Calculated properties

formula, space group, system, functional, remark, result, measured
Ti2Ni2AlSb, R3m, "+1.6% biaxial strain in the (0001) plane, other dimensions held", PBEsol, -, mean nearest-neighbor separation 2.453 Å; minimum first-shell coordination distance d_min of Ti 2.362 Å; maximum first-shell bond length around titanium 2.972 Å, -
TiO2, Fd-3m, "+2.4% biaxial strain in the (001) plane, other dimensions held", PBEsol, doubtful, harmonic average of the effective mass of holes over crystal directions 1.301 m0, "unstrained TiO2 (anatase, I41/amd): hole mass = 0.8 m_e (298 K)"
BiYPb2O6, P4/mmm, -, PBE, -, heat of formation -1.49 eV atom⁻¹, -
GeSe, -, "sheet, +1.6% uniaxial strain in its plane, at right angles to a shortest lattice vector", HSE06@PBE, -, calculated direct band gap 3.121 eV, -
fluorite-type CoSi2, Fm-3m, (001) plane strained biaxially by +0.8%, vdW-DF2, -, volume per atom 13.8 A^3/atom, unstrained CoSi2 (Fm-3m): volume = 12.87 Å³/atom (diffraction)
SnO, -, atomically thin sheet, MS2, -, EA 2.51 eV, -
TiNaNBr, R3m, (0001) plane strained biaxially by +1.5%, AM05, doubtful, electronic density of states near the Fermi level (within about 0.2 eV) 0.362 states/eV per atom; spin polarisation of the electronic states near the Fermi level 74.92 %, -
Hg2Na, P6/mmm, -, rVV10, -, volume per atom 25.5 A^3/atom, volume = 23.58 Å³/atom (diffraction)
Co4Sr3Si4, I-43m, -, PBE, -, magnetic moment per atom 0.00 Bohr magnetons per atom, -
WS2, P63/mmc, -1.5% uniaxial strain along [1-100], LDA, -, calculated electronic band gap 0.81 eV, "unstrained WS2 (2H, P63/mmc): band gap = 1.4 eV (bulk, indirect)"
LaSi2NbO8, I-4m2, (100) plane strained biaxially by +1.6%, CHGNet 0.3.0+D3(BJ) (machine-learned potential), -, volume per atom 12.3 A^3/atom, -
TiPbN2, R-3m, -, PBE, -, volumetric mass density 8.867 g/cm³; mean nearest-neighbor separation 2.267 Å; lattice parameter a 3.196 Å; length of lattice vector c 17.98 Å; ⟨d⟩ from the Pb site to its 6 NNs 2.668 Å, -